AgRbH2I4 [I222] | r²SCAN | V/N: 34.9 Å³/atom
GaAlNb2Zr2 [Cmcm] | HSE06 | V/N: 19.0 Å³/atom
ordered Ga0.2Al0.8P [I-4], +1.6% biaxial strain in the (001) plane | GFN1-xTB (tight binding) | V/N: 22.0 Å³/atom
NbSi2 [Cmcm], -1.2% biaxial strain in the (001) plane | rVV10 | V/N: 15.3 Å³/atom [lab value: unstrained NbSi2 (P6222): volume 14.60 Å³/atom (diffraction)]
RbLiCdSeS [C2221] | r²SCAN | V/N: 25.8 Å³/atom
ZrIrCu [Cmcm], at 5 GPa | r2SCAN+D3(BJ)-ATM+SOC | V/N: 15.8 Å³/atom
BaIrF6 [R-3m] | SevenNet-0 (machine-learned potential) | V/N: 15.6 Å³/atom [lab value: BaIrF6 (R-3): volume 14.38 Å³/atom (293 K, diffraction)]
Ga5PdSc3 [P-62m] | PBEsol | V/N: 17.0 Å³/atom
CuAu-ordered CuAlSe2 [P-4m2], -1.6% uniaxial strain along [110] | r2SCAN+D3(BJ) | V/N: 21.1 Å³/atom [lab value: unstrained CuAlSe2 (I-42d): volume 21.54 Å³/atom (diffraction)]
Janus SnSSe | LDA | V/N: 23.0 Å³/atom
Al2GaN3 [Immm], +0.75% biaxial strain in the (010) plane | r²SCAN | V/N: 8.7 Å³/atom
Cs2Te [Pnma] | PET-OMat-S+D3(BJ) (machine-learned potential) | V/N: 51.6 Å³/atom
Ir2Si [Fm-3m] | LAK | V/N: 15.1 Å³/atom
Pt2Cu3 [R-3m], +2.4% biaxial strain in the (0001) plane | SevenNet-l3i5 (machine-learned potential) | V/N: 14.0 Å³/atom
Ba3ZrSnPbO9 [P3m1] | r2SCAN+rVV10 | V/N: 14.7 Å³/atom
Sc2Ba3S6 [I4/mmm] | vdW-DF2 | V/N: 29.7 Å³/atom
CdFeRhSc [I-4m2] | PET-OMat-S (machine-learned potential) | V/N: 16.6 Å³/atom
Sn2Zn2Cu4Se7S [P1], at 3 GPa | r²SCAN | V/N: 21.7 Å³/atom
Te2As2S [R-3m], at 4 GPa | PET-MAD-S 1.6+D3(BJ) (machine-learned potential) | V/N: 23.4 Å³/atom
Bi2OS2 [P4/nmm] | r2SCAN+D3(BJ) | V/N: 21.7 Å³/atom
clausthalite (PbSe) | AM05 | V/N: 29.2 Å³/atom [lab value: volume 28.67 Å³/atom (298 K, diffraction)]
LiCN [Pmmn] | PBEsol | V/N: 11.4 Å³/atom [lab value: LiCN (Pnma): volume 17.69 Å³/atom (diffraction)]
AgCuTi4 [P4/mmm] | MACE-MPA-0 (machine-learned potential) | V/N: 16.3 Å³/atom
Rh2SrAs2 [I4/mmm] | AM05 | V/N: 19.3 Å³/atom